formula & space group & theory & remark & result & experiment \\
\hline
wurtzite beryllia & P6_3mc, No. 186 & revPBE & the highest polar mode's & Γ-point TO mode frequency 688 cm-1 & zone-centre TO phonon = 682 cm⁻¹ (wurtzite (bromellite), A1) \\
β-GaS & P63/mmc & r2SCAN+D4 & - & calculated minimum direct band gap 2.28 eV & smallest direct gap = 3.05 eV \\
layered caesium antimony iodide & - & r2SCAN & - & E_coh 2.36 eV/atom & - \\
α-calcium metal & - & OFR2 & - & longitudinal sound speed cl 4.48 km s⁻¹; S-wave velocity VS 2.47 km s⁻¹; Debye temperature 227 K & longitudinal speed of sound = 4180 m/s, or 4.18 km/s (fcc (A1), 348 K), transverse speed of sound = 2210 m/s (fcc (A1), 348 K), Debye temperature = 219 K \\